{"compound": "Ho2O9Se3", "space_group": "#176", "method": "r2SCAN+rVV10", "remark": "4f moments left out", "net spin moment [μB per atom]": 0.00}
{"compound": "CoGa3GeNi2", "space_group": "#166", "method": "r²SCAN", "net spin moment [μB per atom]": 0.00}
{"compound": "SSe3Sn4", "space_group": "#6", "method": "HSE06", "theoretical band gap [eV]": 0.99, "measured": "SSe3Sn4 (alloy, Pnma): band gap 0.99 eV (77 K)"}
{"compound": "LiMg5Nb5O21S", "space_group": "#9", "method": "r2SCANh", "mass density [g/cm3]": 3.70, "formation energy with respect to competing phases [meV/atom]": 95}
{"compound": "CaO6TeTi", "space_group": "#149", "method": "r²SCAN", "volume per atom [Å^3/atom]": 12.8}
{"compound": "AgFe(CO3)(SeO3)", "space_group": "R3", "method": "r2SCAN+U+rVV10", "mass density [g/cm3]": 4.98, "formation energy with respect to competing phases [meV/atom]": 37}
{"compound": "potassium metavanadate", "space_group": "#99", "system": "(211) surface", "method": "r2SCAN+rVV10", "remark": "may be polar", "specific surface energy [J/m^2]": 0.63}
{"compound": "LiO2Tl", "space_group": "#164", "system": "(0001) surface", "method": "r2SCAN+rVV10", "VBM depth below vacuum [eV]": 7.81}